r2SCAN meta-GGA predicts that ThHfN₂ (I4₁/amd) has an average volume per atom of 14.5 Å³ per atom. r2SCAN meta-GGA gives CaMn₂Bi₂ (P3̄m1) a bulk elastic modulus of 42 GPa. In the lab, it shows a bulk modulus of 38.6 GPa (trigonal La2O3-type, single crystal, 296 K, single-crystal XRD compression curve). r²SCAN+U gives BaMnTeO6 (P312) a max. atomic moment of 2.63 μB, a volume magnetization μ0M of 0.00 T and an energetic preference for ferromagnetism over the lowest-lying alternative ordering of -1 meV per magnetic atom. r2SCAN meta-GGA gives Sr₂Ni₅Zn₅ (Pmmm) a net magnetization of 0.00 μ_B/atom. anisotropic Eliashberg theory in r²SCAN predicts that ErTl (Cmcm) has an anisotropic Migdal–Eliashberg critical temperature Tc calculated with r²SCAN of 0.4 K. an optimally tuned hybrid with spin-orbit coupling gives cubic CaZrF6 (Fm-3m) a calculated band-gap energy of 13.02 eV. r²SCAN+rVV10 gives HgZnTeSe (R3m) a κL along a at 300 K (BTE, r2SCAN) of 1.66 W/(m·K), a lattice thermal conductivity along the b axis at 300 K (BTE, r2SCAN) of 1.66 W/(m·K), a lattice thermal conductivity along the c axis at 300 K (BTE, r2SCAN) of 0.91 W/(m·K), a Λ50 at 300 K (phonon BTE, r2SCAN) of 11.5 nm, an isotopically pure average lattice thermal conductivity at 300 K (r2SCAN, BTE) of 1.42 W/(m·K) and a four-phonon contribution to the total scattering rate of heat-carrying phonons at 300 K (BTE, r2SCAN) of 37.2 %. HSE06 hybrid DFT gives TaMo₂O₆ (P4₂/mnm) a static dielectric constant κ of 30.1.